Ti2Sn3O10 [P-421m] / r2SCAN / mean atomic volume 11.4 Å3/atom
CSe2Ta2 [P3m1] / vdW-DF-cx / mean atomic volume 16.9 Å3/atom
B2CeCo3 [P6/mmm] / r2SCAN / mean atomic volume 11.0 Å3/atom; vs measured: volume 11.23 Å³/atom (diffraction)
CHf2 [Fd-3m] / r2SCAN / mean atomic volume 16.5 Å3/atom
Pt, treated as non-magnetic / r2SCAN+rVV10 / mean atomic volume 15.1 Å3/atom; vs measured: Pt (Fm-3m): volume 15.08 Å³/atom (diffraction)
AsErORu [P4/nmm] / r2SCAN / mean atomic volume 15.9 Å3/atom
Zn2GeSiP4 [I-4] / HSE06 / mean atomic volume 19.6 Å3/atom
Ru2Sb2Sr [I4/mmm] / PBEsol / mean atomic volume 22.1 Å3/atom